We ran LDA on Fe2CoCu in #47 and found that its mean atomic volume is 10.5 A^3/atom.
We ran PBEsol on the (0001) surface plane of Y2O3 in #167 (t_film = 5.0 Å) and found that its surface energy γ is 1.42 J m⁻². When Y2O3 (cubic, Ia-3) is measured, the mean surface energy is 1.66 J/m² (surface enthalpy).
When AlGa3P4 in #215 is calculated with PBE0, the computed band gap Eg is 2.92 eV.
We ran r2SCAN on YB2C2 in #127 and found that its incompressibility is 184 GPa. As measured, YB2C2 (P4/mbm) has a bulk modulus of 116 GPa (polycrystal).
When a (010) film of TiSi2 (about 8 Å thick, with Ge for the outermost Si) is calculated with LDA, the work function φ is 4.76 eV.
When the (10-10) surface plane of WN in #186 (t_film = 10.0 Å) is calculated with PBEsol, the surface energy γ is 1.39 J m⁻².
When Ti2CS in P63/mmc is calculated with LDA, the density of states N(E) averaged over approximately EF ± 0.2 eV is 0.240 states/eV per atom.
When the (110) surface plane of α-SnS (t_film = 5.7 Å) is calculated with MACE-MPA-0 (machine-learned potential), the surface energy γ is 0.40 J m⁻².
When the (11-20) surface of LaYO3 in P3m1 (3.8 Å film) is calculated with PBEsol, the electron affinity (EA) is 1.50 eV.
We ran r2SCAN on an O_i^{0} center in HfTiSe4 in #164 (pure-element reservoirs, 24-atom supercell) (remark: doubtful: it includes the strain energy of another functional's geometry) and found that its ΔEf is -0.78 eV.
When Ga4N3As in #25 is calculated with PBE, the mean atomic volume is 14.1 A^3/atom.
We ran GFN1-xTB (tight binding) on InGa3P2As2 in #42 and found that its Hill shear modulus is 31.58 GPa, its modulus of elasticity (Hill average) is 81.82 GPa, its excess enthalpy over a mechanical mixture of P-4m2 In2PAs and P-4m2 Ga2PAs is -127.9 meV/atom, its ν_VRH is 0.295, its Vickers hardness HV from an empirical formula is 4.769 GPa and its longitudinal sound velocity vl (polycrystalline) is 4.802 km/s.